DFT results

Experiment gives unstrained NOTa (P21/c) a smallest direct gap of 2.67 eV (powder, optical). Within r2SCAN meta-GGA, beta-NOTa (P2<sub>1</sub>/c, monoclinic) ((010)-plane biaxial strain: +1.6%) is found to have a calculated direct gap E<sub>g</sub>,dir of 2.673 eV.